DFT results

ordered In0.8Ga0.2Sb [Imm2, orthorhombic] by HSE -> calculated smallest direct gap 0.281 eV; vs measured: In0.8Ga0.2Sb (alloy, F-43m): band gap = 0.23 eV (polycrystal, 300 K, electrical and optical)
ZrSr2O3F2 [P4/nmm, tetragonal] by HISS -> calculated smallest direct gap 6.437 eV
Sn3HfSSe7 [P3m1, trigonal] by HLE17 -> calculated smallest direct gap 1.261 eV
NbScO4 [Cmc21, orthorhombic], biaxial ε_∥ = +1.6%, (001) plane by HSEsol -> calculated smallest direct gap 4.336 eV, E_strain 5.787 meV/atom, average of the two in-plane principal stresses (tension taken as positive) 4.645 GPa; vs measured: unstrained NbScO4 (monoclinic wolframite-type, P2/c): band gap = 4.8 eV (powder, UV-vis diffuse reflectance)
Pb2Zn2S3Te [P3m1] by evGW0@r²SCAN -> calculated smallest direct gap 1.672 eV
GaAuSe2 [P42/m, tetragonal] by SCAN0 -> calculated smallest direct gap 4.752 eV
Rb2YSbTe4 [P2/m], on the lattice of K2YSbTe4 by revPBE0 -> calculated smallest direct gap 2.486 eV
α-quartz GeO2 [P3121, trigonal], +6.75% shear deformation between [1-100] and [11-20] by GW (G₀W₀@r²SCAN) -> calculated smallest direct gap 6.468 eV; vs measured: unstrained GeO2 (hexagonal, quartz type, P3121): band gap = 6.6 eV
KBrF2 [P63/mmc, hexagonal] by HSE -> calculated smallest direct gap 4.334 eV
Zn2Ag2TeO6 [C2/m, monoclinic] by HSE -> calculated smallest direct gap 2.109 eV
BaAs3 [C2/m], +1.6% biaxial strain in the (001) plane by HSE (remark: doubtful) -> calculated smallest direct gap 0.288 eV
LaAs2 [P21/c, monoclinic] by HSE -> calculated smallest direct gap 1.190 eV
ZnMg2I6 [C2/m, monoclinic] by vdW-DF3-opt1 -> calculated smallest direct gap 2.440 eV
palmierite-type Ba3P2O8, +4.5% shear deformation between [1-100] and [11-20] by HSE -> calculated smallest direct gap 7.051 eV
ordered Hf0.25Zr0.75O2 [Pmm2, orthorhombic] by r²SCAN50 -> calculated smallest direct gap 9.115 eV
Y2Se3 [R-3c, rhombohedral], constrained to the Sc2Se3 lattice by HSE -> calculated smallest direct gap 2.842 eV